h-WO3 (space group P6/mmm) / PBEsol / theoretical band gap 0.55 eV; vs measured: WO3 (hexagonal, P6/mmm): band gap 2.74 eV (nanostructure, UV-vis diffuse reflectance)
MnFeIn4O8 (space group F-43m), +2% biaxial strain in the (001) plane / PW91 (remark: not the ground state) / theoretical band gap 0.00 eV
Hg3SeTe2 (space group P3m1), on the lattice of Cd3SeTe2 / LDA / theoretical band gap 0.00 eV
TiNb (space group Cmmm) / LDA+SOC / theoretical band gap 0.00 eV
CsB2C6 (space group Amm2), -1.6% uniaxial strain along [010] / WC / theoretical band gap 0.00 eV
Pt2Si (space group P-62m), at 5 GPa / PBE / theoretical band gap 0.00 eV
ZrO2, two-dimensional crystal / LDA (VWN) / theoretical band gap 4.56 eV
PbZnSeTe (space group R3m) / PBE / theoretical band gap 0.92 eV
ScGeBi3Se7 (space group P3m1) / HSEsol / theoretical band gap 1.06 eV
HfS2 (space group Pa-3) / LDA / theoretical band gap 0.32 eV; vs measured: HfS2 (1T, CdI2-type, P-3m1): band gap 1.99 eV (300 K, optical absorption)
AgInClBr (space group Amm2), -0.5% uniaxial strain along [100] / HSE06@PBE / theoretical band gap 1.76 eV
SrSnSe2Te (space group R3m) / rVV10 / theoretical band gap 0.00 eV